First-principles data

Calculations on A-site-ordered spinel CuGaCr4S8 with GGA-PBE (remark: doubtful) yield a density of states within about 0.4 eV of the Fermi level of 0.111 states/eV per atom and a spin polarisation near the Fermi level of 41.09 %.
Calculations on MnAs (Pnma, No. 62) with LAK yield a density of states within about 0.4 eV of the Fermi level of 0.550 states/eV per atom, a spin polarisation near the Fermi level of -19.00 % and a largest spin moment on one atom of 2.690 μB. In experiments on MnAs (P63/mmc), the ordered moment is 3.3 μB (for Mn, 4 K, neutron diffraction).
With LDA, we obtain for PdTeSe (P2_1/c, No. 14) ([001] axis strained by +1.6%, remaining dimensions unchanged) a density of states within about 0.4 eV of the Fermi level of 0.570 states/eV per atom.
Calculations on Hf3NbS8 (Pm-3m, No. 221) (under an applied pressure of 4.5 GPa) with GGA-PBE (remark: doubtful: the average over energy may be far from the value at the Fermi level itself, and can even change the other way) yield a density of states within about 0.4 eV of the Fermi level of 0.462 states/eV per atom.